monoclinic RbFeS$_{2}$ (space group C2/c, No. 15); r2SCAN+rVV10; largest local magnetic moment (spin contribution): 3.434 μB; vs observed: ordered moment = 1.8 μB (powder, for Fe, neutron diffraction)
villiaumite (NaF), -3% isotropic strain within the (111) plane; PET-OMat-S+D3(BJ) (machine-learned potential); strain-induced change in total energy: 6.999 meV/atom; average of the two in-plane principal stresses (tension taken as positive): -3.221 GPa
rhombohedral ordered Cd$_{0.25}$Hg$_{0.75}$Te (space group R3m, No. 160), external pressure of 0.5 GPa; Stillinger-Weber (force field) (remark: without LO-TO splitting); highest-frequency Γ mode without LO–TO splitting: 200 cm-1
rhombohedral ordered InSbS$_{1.5}$Se$_{1.5}$ (space group R3m, No. 160); r2SCAN+D3(BJ); mean atomic volume: 24.8 Å3/atom
orthorhombic HfMoN$_{2}$ (space group Pnnm, No. 58); OFR2; mean density of states in a window of roughly ±0.2 eV centred on E$_{F}$: 0.420 states/eV per atom
hexagonal ordered W$_{0.25}$Mo$_{0.75}$S$_{2}$ (space group P$\bar{6}$m2, No. 187), strained +2.25% in shear between [1$\bar{1}$00] and [0001]; r2SCAN+D3(BJ); calculated lowest direct bandgap: 1.601 eV
cubic ordered Mg$_{0.25}$Zn$_{0.75}$S (space group P$\bar{4}$3m, No. 215), -1.5% isotropic strain within the (001) plane; DFT (PBEsol); strain-induced change in total energy: 2.648 meV/atom; average of the two in-plane principal stresses (tension taken as positive): -1.241 GPa
tetragonal ordered Mg$_{1.5}$Cd$_{1.5}$Zn$_{2}$Sn (space group I4/mmm, No. 139); HISS (remark: doubtful: the cell and its end members may not have kept one structure); ΔE$_{mix}$ vs. P4/mmm Mg$_{3}$Zn$_{2}$Sn and P4/mmm Cd$_{3}$Zn$_{2}$Sn: -15.79 meV/atom
CdY2Ag (space group P4/mmm), +2.4% biaxial strain in the (001) plane; HISS; mean density of states in a window of roughly ±0.2 eV centred on E$_{F}$: 0.518 states/eV per atom; average v$_{F}$: 6.200 10⁵ m/s; average of the two in-plane principal stresses (tension taken as positive): 3.030 GPa
LuOsH6 (space group R-3m, no. 166); hybrid DFT (HSE06); mean density of states in a window of roughly ±0.2 eV centred on E$_{F}$: 0.039 states/eV per atom; spin polarization near E$_{F}$: -55.43 %
Nb5Cu (space group Cmmm); r2SCAN+rVV10; mean atomic volume: 16.9 Å3/atom
orthorhombic La$_{2}$ZnIn (space group Pmm2, No. 25); DFT (r2SCAN); ΔH$_{f}$: -0.47 eV per atom
tetragonal Al$_{3}$P$_{2}$Bi (space group P$\bar{4}$m2, No. 115); vdW-DF-cx; ΔH$_{f}$: -0.30 eV per atom
trigonal Zr$_{2}$SnPtS$_{8}$ (space group P3m1, No. 156); DFT (r2SCAN); directionally averaged hole effective mass (harmonic mean): 2.022 m₀
rhombohedral CaZnBr$_{2}$ (space group R$\bar{3}$m, No. 166); hybrid DFT (HSE06); calculated lowest direct bandgap: 3.350 eV; directionally averaged hole effective mass (harmonic mean): 1.101 m₀; elastic stiffness c11: 19.01 GPa; elastic stiffness c12: 3.87 GPa; elastic stiffness c13: 0.31 GPa; elastic stiffness c33: 1.94 GPa
hexagonal Zr$_{4}$GaGeC$_{2}$ (space group P$\bar{6}$m2, No. 187); AM05; mean atomic volume: 16.4 Å3/atom
hexagonal ordered ScTe$_{0.5}$S$_{0.5}$ (space group P6$_{3}$/mmc, No. 194), at the lattice parameters of Y$_{2}$TeS; DFT (r2SCAN); mean density of states in a window of roughly ±0.2 eV centred on E$_{F}$: 0.466 states/eV per atom
cubic Cs$_{3}$SeO$_{4}$F (space group P$\bar{4}$3m, No. 215); DFT (PBEsol); static dielectric constant ε$_{0}$: 7.2
Ni3InSi2 (space group P6/mmm); MGGAC; calculated E$_{g}$: 0.00 eV
rhombohedral InGa$_{2}$Te$_{2}$ (space group R3m, No. 160); DFT (PBEsol); calculated E$_{g}$: 0.00 eV
tetragonal YV$_{2}$Al$_{4}$ (space group I4/mmm, No. 139); MACE-MPA-0 (machine-learned potential); mean atomic volume: 17.0 Å3/atom
tetragonal Ir$_{4}$Ga$_{3}$Si (space group P4/mmm, No. 123); DFT (PBEsol); crystal density: 15.28 g/cc; mean nearest-neighbor separation: 2.579 Å; lattice constant a: 2.873 Å; cell parameter along the c axis: 13.25 Å; average Si-site bond length (8 nearest neighbors): 2.510 Å
orthorhombic SrSc$_{2}$O$_{4}$ (space group Ama2, No. 40), +1% isotropic strain within the (010) plane; HSE06+BSE; n(589 nm) with excitonic effects: 1.947
orthorhombic NbWMo$_{4}$ (space group Cmm2, No. 35); OFR2; calculated E$_{g}$: 0.00 eV